{"compound": "Li2SnN2", "space_group": "P-3m1", "system": "+1.5% uniaxial strain along [0001], other dimensions held", "method": "TPSS", "strain energy Es [meV/atom]": 1.173, "uniaxial stress (tension positive) [GPa]": 2.444}
{"compound": "tetragonal BaTiO3", "space_group": "P4mm", "method": "PBEsol", "V/N [Å³ per atom]": 12.8, "experiment": "volume = 12.86 Å³/atom (diffraction)"}
{"compound": "Au2ZnSiSe4", "space_group": "I-4", "method": "PBEsol", "V/N [Å³ per atom]": 23.3}
{"compound": "GeS", "space_group": "F-43m", "method": "PBE", "remark": "doubtful: so small a gap may close between the k-points", "calculated energy band gap [eV]": 0.05, "experiment": "GeS (Pnma): band gap = 1.65 eV"}
{"compound": "Pb3ZrTi2O9", "space_group": "Pmm2", "system": "-1% biaxial strain in the (001) plane", "method": "r2SCAN", "strain energy Es [meV/atom]": 1.230, "direction-averaged in-plane stress σip (positive for tension) [GPa]": -1.403}
{"compound": "TiMoN2", "space_group": "P4/mmm", "method": "r2SCAN", "bulk modulus B [GPa]": 323}
{"compound": "CrVO4", "space_group": "I41md", "system": "+2.25% shear strain between [100] and [001]", "method": "WC", "highest spin moment of any atom [μB]": 2.053, "experiment": "unstrained CrVO4 (Cmcm): ordered moment = 2.1 μB (for Cr, 4.2 K)"}
{"compound": "LiNiO6Cl", "space_group": "P312", "method": "PBE", "remark": "doubtful", "⟨ε∞⟩": 7.403}
{"compound": "Pb2ScTaO6", "space_group": "P4/mmm", "system": "at 8 GPa", "method": "PET-OMAD-S (machine-learned potential)", "V/N [Å³ per atom]": 12.7}
{"compound": "wurtzite AlP", "space_group": "P63mc", "system": "+2% uniaxial strain along [1-100]", "method": "PBE0", "calculated energy band gap [eV]": 3.24, "experiment": "unstrained AlP (F-43m): band gap = 2.45 eV (300 K)"}
{"compound": "AlNi", "space_group": "C2/m", "method": "PBE", "DOS within ~0.2 eV of EF [states/eV per atom]": 0.386, "Fermi velocity averaged over the Fermi surface [10⁵ m/s]": 4.888}
{"compound": "VW2N3", "space_group": "Amm2", "system": "+4.5% shear strain between [010] and [100]", "method": "PBE", "DOS within ~0.2 eV of EF [states/eV per atom]": 0.517, "strain energy Es [meV/atom]": 9.899, "shear component of the stress tensor [GPa]": 7.073}
{"compound": "BaFe2PAs", "space_group": "I4mm", "system": "-3% biaxial strain in the (110) plane", "method": "SCAN", "DOS within ~0.2 eV of EF [states/eV per atom]": 0.524, "strain energy Es [meV/atom]": 22.30, "direction-averaged in-plane stress σip (positive for tension) [GPa]": -6.662}
{"compound": "ordered YGa0.5Al0.5N2", "space_group": "Cm", "method": "LDA", "calculated energy band gap [eV]": 1.33}
{"compound": "Re3MoO12", "space_group": "P4/mmm", "method": "r2SCAN", "ΔHf [eV atom⁻¹]": -1.76}
{"compound": "ordered In0.5Al0.5P0.25As0.75", "space_group": "Cm", "system": "-2.4% uniaxial strain along [010]", "method": "HSE06@PBE", "calculated energy band gap [eV]": 1.48}
{"compound": "Mg3MnAl9Si5", "space_group": "P-62m", "method": "PBE", "a-axis lattice constant [Å]": 6.674, "lattice parameter c [Å]": 7.859}
{"compound": "Fe2PBr", "space_group": "R-3m", "system": "at 9 GPa", "method": "PBEsol", "V/N [Å³ per atom]": 13.5}
{"compound": "GeSi2", "space_group": "P-3m1", "method": "r2SCAN", "remark": "doubtful: it includes the strain energy of another functional's geometry", "ΔHf [eV atom⁻¹]": 0.02}
{"compound": "KOs2S6", "space_group": "Fd-3m", "system": "at 4 GPa", "method": "r2SCAN", "V/N [Å³ per atom]": 22.1}
{"compound": "HfSi3O8", "space_group": "P2", "method": "r2SCAN", "calculated energy band gap [eV]": 5.32}
{"compound": "ordered AlTa0.5Nb0.5N2O", "space_group": "P1", "system": "+2% biaxial strain in the (001) plane", "method": "PBE", "maximum distance from Al to its first-shell neighbors [Å]": 1.924, "out-of-plane strain ε⊥ for the (001) orientation [%]": -2.112}
{"compound": "AlN", "space_group": "F-43m", "method": "PBEsol", "calculated lowest direct band-gap energy E_dir [eV]": 4.075, "experiment": "AlN (F-43m): smallest direct gap = 5.93 eV (film, spectroscopic ellipsometry)"}
{"compound": "Hf2MoMnAl2", "space_group": "Amm2", "system": "+2% biaxial strain in the (010) plane", "method": "PBE", "V/N [Å³ per atom]": 17.2}
{"compound": "MgPbSn2O6", "space_group": "P4/mmm", "method": "PBE", "remark": "doubtful: it includes the strain energy of another functional's geometry", "ΔHf [eV atom⁻¹]": -1.39}
{"compound": "MoReSe4", "space_group": "P-6m2", "method": "PBE+D3(BJ)", "ΔHf [eV atom⁻¹]": -0.39}
{"compound": "WS2", "space_group": "P63/mmc", "system": "+4.5% biaxial strain in the (0001) plane, other dimensions held", "method": "HSE06", "calculated energy band gap [eV]": 0.93, "experiment": "unstrained WS2 (P63/mmc): band gap = 1.35 eV (indirect)"}
{"compound": "Mn2CoAgSb2", "space_group": "R3m", "method": "PET-OMat-S (machine-learned potential)", "arithmetic mean of the Voigt and Reuss shear moduli [GPa]": 31.06, "VRH-averaged elastic modulus E [GPa]": 83.34, "elastic stiffness c11 [GPa]": 127.2, "elastic stiffness c12 [GPa]": 72.50, "elastic stiffness c13 [GPa]": 63.70, "elastic stiffness c33 [GPa]": 134.5}
{"compound": "ordered PbGe0.25Sn0.75", "space_group": "P2", "method": "PBEsol+SOC", "DOS within ~0.2 eV of EF [states/eV per atom]": 0.143}
{"compound": "TiTa", "space_group": "Cmmm", "method": "PBE", "V/N [Å³ per atom]": 17.7}
{"compound": "ThCr2Si2-type BaRh2As2", "method": "PBEsol", "DOS within ~0.2 eV of EF [states/eV per atom]": 0.653}
{"compound": "InSc3Al2N6", "space_group": "Cm", "system": "on the lattice of InGa3Al2N6", "method": "PBEsol", "effective mass of electrons [m₀]": 0.40}